With r²SCAN, we obtain for YMn3Nb3Ge6 in P6mm, No. 183 a magnetic moment per atom of 0.54 μB per atom.

Calculations on Mn3Ru3In2C2 in P4mm, No. 99 with GGA-PBE yield a near-Fermi-level density of states (DOS, window half-width ≈ 0.2 eV) of 0.571 states/eV per atom, a spin polarisation near the Fermi level of -26.60 % and a maximum site-projected spin moment of 2.845 Bohr magnetons.

With GFN1-xTB (tight binding), we obtain for Mo2S3Se in Pmm2 (+3.6% biaxial strain in the (010) plane, other dimensions held) (remark: doubtful: it relaxed to a cell whose proportions differ from the given one's by over 8%) an effective mass of electrons of 0.80 m_e.

Calculations on gamma′-Fe4C in Pm-3m, No. 221 (+0.8% uniaxial strain along [110]) with GGA-PBEsol yield a magnetic moment per atom of 1.60 μB per atom.

In experiments on unstrained HgSe (F-43m), the volume is 28.07 Å³/atom (diffraction). Calculations on tiemannite (HgSe) (-0.75% biaxial strain in the (001) plane) with r2SCAN+SOC yield an average volume per atom of 29.1 Å³/atom.

With LDA, we obtain for Al3PAsSb in Imm2, No. 44 a theoretical density of 3.650 g cm⁻³, an average nearest-neighbor distance ⟨dNN⟩ of 2.447 Å, a lattice parameter a of 4.049 Å, a cell parameter along the b axis of 4.051 Å, a c-axis length of 17.12 Å and a mean Al-site bond distance (CN = 4) of 2.480 Å.

Calculations on TiSiO4 in I41md, No. 109 with GGA-PBE yield an average volume per atom of 9.3 Å³/atom.

With GGA-PBE, we obtain for GeSi2N4 in Pm, No. 6 (+1.12% shear strain between [001] and [010]) a computed smallest direct gap of 4.019 eV.